First-principles data

Ca4Po3Te in Pm-3m (+2.4% biaxial strain in the (001) plane) was studied in HSE06, where its calculated smallest direct gap equals 2.253 eV. Within HSE06, Cd4MgS5 in No. 160 is found to have a calculated smallest direct gap of 2.354 eV. Within LDA, LuLaLi2Te4 in No. 10 is found to have a calculated smallest direct gap of 1.058 eV. Zn3MgSe2Te2 in No. 156 (under 6 GPa) was studied in HSE06, where its calculated smallest direct gap equals 1.931 eV. In4Se3S in R3m (at 1 GPa) was studied in rVV10, where its calculated smallest direct gap equals 0.197 eV. AlGa2N3 in No. 36 was studied in PBEsol, where its calculated smallest direct gap equals 2.640 eV. In experiments on AlGa2N3 (alloy, P63mc), the band gap is 4.09 eV (film, photoluminescence peak). Within sX-LDA, InPS3 in C2/m is found to have a calculated smallest direct gap of 1.526 eV. MgHgS2 in R-3m was studied in RS-DDH, where its calculated smallest direct gap equals 3.430 eV.